First-principles data

Formula, Space group, Functional, Remark, Cell volume per atom [Å^3/atom], measured
Na3VTe4, R3m, DFT (r2SCAN), -, 31.0, -
ordered NbTe1.5Se1.5, Pm, r2SCAN+D3(BJ), -, 24.3, -
K2PdTe2, Cmc2_1, hybrid DFT (HSE06), -, 34.0, -
RuNbO4, I4_1md, DFT-PBEsol, doubtful, 11.0, -
Sr2Zn3As2O2, I4/mmm, DFT-PBEsol, -, 17.2, -
Pb4SnS5, I4/m, DFT (r2SCAN), -, 26.2, -
ZnPb3S3Se, Amm2, hybrid DFT (HSE06), -, 25.1, -
α-germanium(II) sulfide, -, r2SCAN+rVV10, -, 21.1, volume 20.48 Å³/atom (diffraction)
L10 FeNi, -, EAM (force field), -, 11.3, volume 11.49 Å³/atom (diffraction)
MgZnIn2Si2N6, P1, hybrid DFT (HSE06), -, 11.9, -
CaBiAsO6, P312, MACE-MPA-0 (machine-learned potential), -, 13.6, -
Ag3PSe4, Pmn2_1, DFT-PBEsol, -, 23.3, -
Ag3Au5Sn, Imm2, DFT (r2SCAN), -, 18.1, -
Y3Pd3Si2Ge, P-62m, DFT (r2SCAN), -, 18.8, -
LaY3Ag2, P4/mmm, DFT (r2SCAN), -, 27.8, -
LaFe2PN, Cmcm, MACE-MPA-0 (machine-learned potential), -, 13.3, -
Zr2O2TeS, Imma, rev-vdW-DF2, -, 18.4, -
Mg2YSc3Pd6, I4mm, DFT (r2SCAN), -, 17.8, -
CuAg4, Immm, MACE-MPA-0 (machine-learned potential), -, 16.9, -
Ag3Cu, P-6m2, DFT (r2SCAN), -, 16.0, -
K2TeI4, I4/mmm, PBEsol+D3, -, 41.7, -
MgBe3Cd2Se6, P1, SevenNet-l3i5 (machine-learned potential), -, 22.6, -
RbPO3 (rubidium polyphosphate), P2_1/c, MACE-MPA-0 (machine-learned potential), -, 17.7, volume 16.50 Å³/atom (diffraction)
antifluorite rubidium(I) oxide, -, r2SCAN+SOC, -, 25.6, volume 25.52 Å³/atom (diffraction)
Pd5PtGe3, Amm2, DFT (r2SCAN), -, 15.2, -
Ge5Si, C2/m, PET-OMAD-S (machine-learned potential), -, 22.2, -
CoPt3, P4/mmm, DFT-PBEsol, -, 14.0, CoPt3 (Pm-3m): volume 14.06 Å³/atom (diffraction)
Pd8Si, I4/mmm, DFT-PBEsol, -, 14.3, -
PtPd4MgGe, P4/mmm, DFT-PBEsol, -, 15.5, -
MgHgZn2Te4, P3m1, DFT-PBEsol, -, 30.8, -
ordered Sr2Zn0.5Cd0.5O3, C2/m, mBEEF, -, 16.0, -
Hf4TiN5, I4/m, SevenNet-l3i5 (machine-learned potential), -, 11.3, -